DFT results

Q: What does DFT (PBEsol) give for a triclinic WCuO4(100) slab (thickness t = 13.9 Å) (remark: not the ground state)?
A: The net spin moment is 0.04 μ_B/atom.

Task: estimate the r2SCAN+SOC result for Li2BaSiTe4 (I-42m) (remark: doubtful: it includes the strain energy of another functional's geometry).
Answer: formation enthalpy -1.05 eV/atom

Q: What does RS-DDH give for tetragonal AcOBr (P4/nmm, No. 129)?
A: The calculated bandgap is 6.17 eV.

Task: estimate the DFT (PBEsol) result for tetragonal AlIn8 (I4/mmm, No. 139).
Answer: V/N 24.7 Å3/atom

Task: estimate the BEEF-vdW result for Ca3Pt8In (R3m).
Answer: DOS within ~0.4 eV of EF 0.467 states/eV per atom

Q: What does DFT (PBEsol) give for tetragonal InZrY2O (P4/mmm, No. 123)?
A: The DOS within ~0.4 eV of EF is 0.675 states/eV per atom.

Task: estimate the TPSS result for monoclinic ordered Sn0.3Ge0.6Si0.1 (Cm, No. 8).
Answer: DOS within ~0.4 eV of EF 0.052 states/eV per atom

Task: estimate the HSE12 result for Pb substituting for Ca in CaF2 (Fm-3m) (1 in 16).
Answer: calculated width of the largest electronic gap close to EF 7.933 eV and calculated energy gap between occupied and unoccupied states 7.933 eV
Experimentally, undoped CaF2 (Fm-3m) has an optical gap of 11.2 eV (VUV reflectance).

Q: What does PET-OMat-S (machine-learned potential) give for gallium-site boron (BGa) in orthorhombic ordered In0.75Ga0.25As (Amm2, No. 38) (substitution level 1/4)?
A: The ΔE_sub is 2.01 eV.

Q: What does hybrid DFT (HSE06) give for a tetragonal AlCoTa4(101) slab (P4/mcc, No. 124) (thickness t = 7.8 Å)?
A: The work function is 4.33 eV.

Q: What does DFT (r2SCAN) give for germanium-site aluminum (AlGe) (site 2 of 2) in trigonal Y2Ge (P31m, No. 157) (substitution level 1/9)?
A: The a-axis length is 7.962 angstrom, the unit-cell parameter c is 4.256 angstrom, the mean distance between the dopant and its 9 nearest neighbours is 3.180 angstrom and the volumetric strain based on volume per atom is 0.791 %.

Q: What does r2SCAN-L give for V2WB6 (P6/mmm)?
A: The DOS within ~0.4 eV of EF is 0.456 states/eV per atom.

Task: estimate the r2SCAN+D3(BJ) result for a neutral native lanthanum interstitial (La_i) in trigonal Al2Ga2YLa (P-3m1, No. 164) (supercell size: 24 atoms).
Answer: DOS within ~0.4 eV of EF 0.382 states/eV per atom

Q: What does DFT (PBEsol) give for Mn2Rh6B (Fm-3m)?
A: The net spin moment is 0.78 μ_B/atom.

Q: What does rSCAN give for tetragonal ordered SnSe0.5Te0.5 (I41/amd, No. 141)?
A: The V/N is 30.0 Å3/atom.

Q: What does vdW-DF3-opt2 give for a tetragonal In2Ti4Hf2C(101) slab (I4/mmm, No. 139) (thickness t = 19.6 Å) (remark: doubtful: it includes the strain energy of another functional's geometry)?
A: The surface energy is 1.81 J m⁻².

Task: estimate the DFT (PBEsol) result for a rutile-type WO2(101) slab (thickness t = 7.1 Å) (remark: doubtful: the cells may differ in a second way, such as a distortion that only some of them made, so their differences needn't come from the stated change).
Answer: surface energy 1.73 J m⁻²

Task: estimate the DFT (r2SCAN) result for a neutral missing sodium atom (VNa) (site 2 of 2) in trigonal InNa3Cl6 (P-31c, No. 163) (supercell size: 40 atoms) (remark: doubtful: a label or description may not fit the structure that was computed).
Answer: average outward breathing displacement of the defect's nearest neighbours 0.013 angstrom

Q: What does DFT (r2SCAN) give for a rhombohedral BiCaBa2O6(11-20) slab (R-3, No. 148) (thickness t = 9.2 Å)?
A: The work function is 6.14 eV.

Q: What does HISS give for a cubic GaAgScLa(110) slab (F-43m, No. 216) (thickness t = 10.1 Å)?
A: The calculated bandgap is 0.00 eV.

Q: What does DFT (r2SCAN) give for zinc-site mercury (HgZn) in wurtzite-stannite ZnAg2GeS4 (substitution level 1/4)?
A: The a-axis length is 7.525 angstrom, the cell length b is 7.099 angstrom, the unit-cell parameter c is 6.545 angstrom, the mean distance between the dopant and its 4 nearest neighbours is 2.564 angstrom and the volumetric strain based on volume per atom is 1.812 %.

Task: estimate the hybrid DFT (HSE06) result for a tetragonal CuAu2Ti(110) slab (P4/mmm, No. 123) (thickness t = 6.3 Å) (remark: doubtful).
Answer: net spin moment 0.31 μ_B/atom

Task: estimate the DFT (r2SCAN) result for orthorhombic Ru4TiSi3 (Pmmm, No. 47).
Answer: V/N 12.9 Å3/atom

Task: estimate the hybrid DFT (HSE06) result for Hf substituting for Bi in La2BiO2 (I4/mmm) (20% Hf).
Answer: DOS within ~0.4 eV of EF 0.051 states/eV per atom